{"compound": "H2CdO2", "space_group": "Cm", "system": "+2% biaxial strain in the (001) plane", "method": "r²SCAN", "remark": "without LO-TO splitting", "highest Γ-point phonon frequency [cm⁻¹]": 3768, "expt.": "unstrained H2CdO2 (P-3m1): highest zone-centre phonon = 3607 cm⁻¹ (powder, infrared absorption)"}
{"compound": "VTa2NbC4", "space_group": "P4/mmm, #123", "method": "GGA-PBEsol", "remark": "without LO-TO splitting", "highest Γ-point phonon frequency [cm⁻¹]": 759}
{"compound": "Ti2Co2Al", "space_group": "Immm, #71", "method": "EAM (force field)", "remark": "doubtful: it relaxed to a cell whose proportions differ from the given one's by over 8%; without LO-TO splitting", "highest Γ-point phonon frequency [cm⁻¹]": 333}
{"compound": "BeZn2OTe2", "space_group": "P63mc", "method": "GGA-PBEsol", "remark": "without LO-TO splitting", "highest Γ-point phonon frequency [cm⁻¹]": 890}
{"compound": "Cd2Mg3S2Te3", "space_group": "R3m, #160", "system": "+2% (0001) biaxial strain", "method": "r²SCAN", "remark": "without LO-TO splitting", "highest Γ-point phonon frequency [cm⁻¹]": 305}
{"compound": "Ga7AlAs7Sb", "space_group": "R3m, #160", "method": "PET-MAD-S 1.6+D3(BJ) (machine-learned potential)", "remark": "without LO-TO splitting", "highest Γ-point phonon frequency [cm⁻¹]": 379}
{"compound": "Sn3Ge4", "space_group": "R-3m, #166", "method": "PET-OMAD-S (machine-learned potential)", "remark": "without LO-TO splitting", "highest Γ-point phonon frequency [cm⁻¹]": 255}
{"compound": "Rb2PtSe2", "space_group": "Immm, #71", "system": "+2.4% (100) biaxial strain", "method": "r²SCAN", "remark": "without LO-TO splitting", "highest Γ-point phonon frequency [cm⁻¹]": 210}